Calculated properties

With vdW-DF3-opt2, we obtain for a (100)-cut slab of KNa2VO4 (thickness t ≈ 14 Å (ordered-cell indices), S substitution at the outermost O sites) a calculated smallest direct gap of 2.021 eV.

Calculations on the (110) surface of tetragonal Mn2NiAl3 (space group P4/mmm, No. 123) (t_film = 7.8 Å) with r2SCAN yield a N(E) within ~0.2 eV of E_F of 0.507 states/eV per atom, a spin polarization around the Fermi energy of -42.74 % and a max. atomic spin moment m_s of 3.844 μ_B.

With HSE06, we obtain for indium at the tin position in hexagonal Ti4C2GeSn (space group P-6m2, No. 187) (1/4 substitution) a N(E) within ~0.4 eV of E_F of 0.317 states/eV per atom.

Calculations on sulfur at the oxygen position in rhombohedral CrSnO2 (space group R-3m, No. 166) (1/14 substitution) with r2SCAN yield an a-axis lattice constant of 3.081 Å, a unit cell dimension c of 20.07 Å, an average distance from the dopant site to its 3 nearest neighbors of 2.289 Å and a per-atom volume change ΔV/V_0 of 3.786 %.

With optB88-vdW, we obtain for a neutral Sn vacancy (site 3 of 3) in SrNb6Sn6 (space group P6/mmm) (26-atom cell, from the pure elements) (remark: doubtful: it includes the strain energy of another functional's geometry) an E_form of 2.92 eV.

With TPSS, we obtain for tetragonal BiSbO4 (space group I41/a, No. 88) (remark: doubtful: it includes the strain energy of another functional's geometry) an enthalpy of formation of -1.33 eV/atom.

With HSE06, we obtain for selenium at the zinc position in Zn2SiO4 phase II (1/12 substitution) (remark: doubtful: a label or description may not fit the structure that was computed) an average distance from the dopant site to its 4 nearest neighbors of 2.242 Å.

Calculations on Al2Ge2O7 (space group Fd-3m) with r2SCAN yield an electron effective mass m* of 0.30 m_e.

With DD-r2SCANH, we obtain for a neutral S-on-Se antisite (site 2 of 3) in Zn7SSe6 (space group Imm2) (28-atom cell) a calculated widest gap in the density of states around E_F of 2.758 eV and a calculated E_gap (HOMO-LUMO) of 2.758 eV.

Calculations on NbMoSe3Te (space group Pmn21) with rVV10 (remark: without LO-TO splitting) yield a highest phonon wavenumber at q = 0 (without LO–TO splitting) of 287 cm-1.

With r2SCAN+rVV10, we obtain for tetragonal YSc2Pt9 (space group P4/mmm, No. 123) a N(E) within ~0.4 eV of E_F of 0.612 states/eV per atom.

With PBEsol, we obtain for rhombohedral YAgAl4Ge2 (space group R-3m, No. 166) a single-crystal elastic constant C33 of 147.5 GPa, a single-crystal elastic constant C44 of 46.96 GPa, a Poisson's ratio (Hill) of 0.272, a polycrystalline longitudinal sound velocity of 5.506 km s⁻¹, a transverse acoustic velocity v_T in polycrystalline form of 3.084 km s⁻¹ and a Debye temperature derived from elastic moduli of 379.3 K.

With HSE06, we obtain for a neutral I vacancy (next to 1 Ge and 2 Sr) in a sheet of SrGe2I6 (27-atom cell) a calculated E_gap (HOMO-LUMO) of 1.509 eV, a net μ_spin per cell of 1 μ_B and a max. atomic spin moment m_s of 0.283 μ_B.

Experiment gives CoPt (P4/mmm) a = 2.691, c = 3.684 Å (diffraction). Experiment gives CoPt (phase not stated) a density of 15.74 g/cm³ (annealed, partially ordered). Calculations on fct CoPt with PBEsol yield an a-axis lattice constant of 2.656 Å, a unit cell dimension c of 3.661 Å, a theoretical density of 16.33 g/cm3, a nearest-neighbor distance averaged over all atoms of 2.623 Å and an average bond length from Co to its 12 closest atoms of 2.634 Å.

Calculations on the (010) surface of VPd11 (space group Cmmm) (5.8 Å film) with r2SCAN+SOC (remark: doubtful: it includes the strain energy of another functional's geometry) yield a surface energy of 1.67 J m⁻².

Calculations on tetragonal Ta3NbNi4 (space group I4mm, No. 107) with LDA (remark: doubtful: it includes the strain energy of another functional's geometry) yield an alloy formation enthalpy from the P4/nmm parent compounds TaNi and NbNi of 0.408 meV/atom.